DFT results

formula; symmetry; system; method; volume [Å³/atom]; experimental value
BaCaSn; Pnma, No. 62; -; HSE06; 38.3; -
Mn2NSe; I-42d; -; r2SCAN; 16.5; -
Si3F10; C2, No. 5; -; HSE06; 19.6; -
Cu2CdGeTeS3; Cm; -; r2SCAN; 21.8; -
TlDyI3Br; Pc, No. 7; -; r2SCAN+rVV10; 41.0; -
Ag4Sn; I4/m, No. 87; -; r2SCAN+rVV10; 18.1; -
Ca2Sc2N3; R-3m, No. 166; -; r2SCAN; 15.8; -
Li2Ta3S6; P6_3/mcm, No. 193; -; r2SCAN; 17.1; -
Ni2SnAs; P-6m2; -; r2SCAN; 15.5; -
Ta2Mo4C3N3; Cm, No. 8; -; r2SCAN; 10.4; -
Tl4RaSe7; Pmn2_1, No. 31; -; r2SCAN; 31.9; -
RbTi2V3O12; R-3c; -; r2SCAN+U; 15.3; -
ZrSnO4; P2/c, No. 13; -; r2SCAN; 12.2; -
LiHf4S7; R3m, No. 160; -; r2SCAN+rVV10; 19.7; -
Cu3Ge; P6_3/mmc, No. 194; -; r2SCAN; 12.3; -
Co2Sn3Se3; R-3; -; r2SCAN; 20.8; -
Sr2Bi2ZnTi3O12; R3, No. 146; -; r2SCAN; 12.5; -
GaAl3Se6; P1, No. 1; -; r2SCAN; 25.3; -
La2MgB2O7; P-42_1m, No. 113; -; HSE06; 11.8; -
TiSe5; Fmm2, No. 42; -; r2SCAN+D4; 25.4; -
In2SbSe2; C2/m, No. 12; -; r2SCAN+rVV10; 28.2; -
LiZnGa; Pnma, No. 62; -; r2SCAN; 14.6; -
In5Sn2Bi5; C2/m, No. 12; -; r2SCAN+rVV10; 28.8; -
BaSnGe; Pnma, No. 62; without spin polarization; r2SCAN; 34.7; -
TmLuO3; R-3, No. 148; -; HSE06+D3; 13.4; -
ZrSiSe; P4/nmm, No. 129; -; PBEsol; 18.0; volume = 18.30 Å³/atom (diffraction)
Ba3Al2ThO8; P2_1, No. 4; -; PBEsol; 15.2; -
TiNbS4; P2/m; -; r2SCAN+rVV10; 19.3; -
Mg3B2O2; R-3m, No. 166; -; rev-vdW-DF2; 9.6; -
MgBe2O3; Imm2; -; r2SCAN; 8.3; -
LaLu(BO3)2; P21/m; -; r2SCAN; 11.7; -
AuGaTe2; Ibam; -; r2SCAN; 30.5; -